AlSc6InN8 (C2/m) by SevenNet-0 (machine-learned potential) -> volume 11.3 Å^3/atom
Ti3Cr3C2N4 (P3m1) by MACE-MPA-0 (machine-learned potential) -> volume 8.9 Å^3/atom
lanthanum hexaboride (LaB6) (Pm-3m) by optB88-vdW -> volume 10.3 Å^3/atom; vs measured: volume = 10.26 Å³/atom (diffraction)
Pb2FeNbO6 (P4/mmm), +1.2% (001) biaxial strain by CHGNet 0.3.0 (machine-learned potential) (remark: not the ground state) -> volume 13.5 Å^3/atom
Rb2CsScF6 (I4/m) by DFT-LDA -> volume 18.6 Å^3/atom
AgZnH2 (P4/mmm) by DFT (PBEsol) -> volume 10.9 Å^3/atom
SnGeSi4 (P3m1), uniaxially strained by +0.75% along [1-100] by MACE-MPA-0 (machine-learned potential) -> volume 23.3 Å^3/atom
Li2Fe2CS (P4mm) by DFT (PBEsol) -> volume 11.0 Å^3/atom
Ir2PtNiSi4 (Pm), uniaxially strained by +1.2% along [100] by LAK -> volume 14.3 Å^3/atom
Ge3C (P3m1) by DFT-LDA -> volume 16.6 Å^3/atom
SnPbSeTe (P21/m), +1.2% (100) biaxial strain by PET-OMAD-S (machine-learned potential) -> volume 30.2 Å^3/atom
VFeO3 (R-3) by PBE+U -> volume 10.6 Å^3/atom
Ti2IrPdSi4 (Pm) by r2SCAN meta-GGA -> volume 14.5 Å^3/atom
indium (In) (Im-3m) by CHGNet 0.3.0 (machine-learned potential) -> volume 28.1 Å^3/atom; vs measured: In (I4/mmm): volume = 26.02 Å³/atom (diffraction)
cubic indium(III) phosphide (F-43m) by PBE+D3(BJ) -> volume 25.7 Å^3/atom; vs measured: volume = 25.03 Å³/atom (diffraction)
Pt2Mo-type VNi2 (Immm), -2% uniaxial strain along [100] by r2SCAN meta-GGA -> volume 11.0 Å^3/atom; vs measured: unstrained VNi2 (Immm): volume = 11.57 Å³/atom (diffraction)